Formula; Space group; Case; Method; Remark; Calculated band gap [eV]; observed
calcium metagermanate perovskite; Pnma; -; rVV10; -; 1.9; -
baghdadite (Ca3O9Si2Zr); -; -; r2SCAN+rVV10; -; 5.2; -
A-type lanthanum oxide; -; -; vdW-DF3-opt2; -; 3.8; band gap 5.5 eV
VCl3 (vanadium(III) chloride); R-3; -; r2SCANh; -; 2.2; VCl3 (R-3): band gap 2.08 eV (film, 1 layer, 4.3 K, scanning tunnelling spectroscopy)
α-copper(I) azide; -; -; HSE06+D3; -; 2.7; band gap 4.17 eV
Cu2Rb2S4Ti; P42/mcm; structure from r2SCAN relaxation; r2SCAN+DMFT at 600 K with a fixed double counting, paramagnetic; -; 1.9; band gap 2.19 eV (optical absorption)
AsS4Tl3 fangite; -; using the r2SCAN-rVV10 relaxed structure; HSE06 with spin-orbit coupling; -; 2.1; band gap 1.8 eV
NiWO4 (nickel tungstate); P2/c; r2SCAN+U relaxed structure; r2SCAN+DMFT at 600 K, paramagnetic; -; 3.7; band gap 2.97 eV (wolframite)
LiV3O8 (lithium trivanadate); P21/m; -; vdW-DF3-opt2; -; 1.6; -
wurtzite aluminum nitride; -; structure from r2SCAN relaxation; G₀W₀@r2SCAN; -; 6.4; band gap 6.3 eV (hexagonal)
rock-salt PbTe; Fm-3m; -; DFT-PBEsol; -; 0.7; band gap 0.31 eV (direct)
Ca5(PO4)3F (calcium fluoride phosphate); P63/m; -; r2SCAN0; -; 8.7; -
Cs2HgSe2; Pbam; using the r2SCAN-rVV10 relaxed structure; G₀W₀@r2SCAN, plus r2SCAN's shift by spin-orbit coupling; -; 3.6; optical gap 3.0 eV (at an unstated temperature, by diffuse reflectance, on a powder)
BaO12Sm2Ti4; Pm; -; BLYP; 4f levels left out; 2.3; -
scheelite-type strontium molybdate; -; -; HSE06+D3; -; 5.4; -
BiO9SmW2; Pnma; -; r2SCAN+rVV10; 4f levels left out; 3.4; -
LiNb3O8 (lithium triniobate); P21/c; -; r2SCAN0; -; 5.8; band gap 3.76 eV (powder, diffuse reflectance)
ZnCr2Se4; Fd-3m; -; rev-vdW-DF2; -; 0.0; optical gap 1.3 eV (spinel, 298 K)
columbite magnesium niobate; -; -; HSE06+D3; -; 5.3; optical gap 4.2 eV (single crystal, 15 K, optical absorption edge)
In2Na2S6Si; Cc; structure from r2SCAN relaxation; an optimally tuned hybrid with spin-orbit coupling; -; 4.4; band gap 3.27 eV (monoclinic)
NbSbO4; Pna21; -; HSE06+D3; -; 3.7; band gap 3.1 eV (powder, diffuse reflectance)
Se5SnSr2; P21212; using the r2SCAN-rVV10 relaxed structure; hybrid DFT (HSE06); -; 1.7; -
chernovite-(Y) (yttrium arsenate); -; structure from r2SCAN relaxation; CAM-B3LYP; -; 9.4; -
Ba3MgNb2O9; P-3m1; -; r2SCAN0; -; 5.5; -
CdCsInTe3; C2/c; using the r2SCAN-rVV10 relaxed structure; HISS; -; 2.4; band gap 1.78 eV (monoclinic)
TiCl4 (titanium tetrachloride); P21/c; -; rev-vdW-DF2; -; 3.2; -
rock-salt BaTe; Fm-3m; -; vdW-DF-cx; -; 1.5; -
defect chalcopyrite zinc indium telluride; -; using the r2SCAN-rVV10 relaxed structure; hybrid DFT (HSE06); -; 1.7; band gap 1.4 eV (indirect, photoconductivity)
alpha-P4S3; Pnma; -; revTPSS; it relaxed far from the starting structure; 3.2; -
Li2In2SiS6; Cc; on the r2SCAN structure; G₀W₀@HSE06; -; 4.1; band gap 3.61 eV
FePS3 (iron phosphorus trisulfide); C2/m; using the r2SCAN-rVV10 relaxed structure; mBJ; -; 1.4; -
α-sodium molybdate; -; -; HSE06+D3; -; 6.2; optical gap 4.57 eV (absorption edge from [F(R)hv]^2 plot, UV-Vis diffuse reflectance)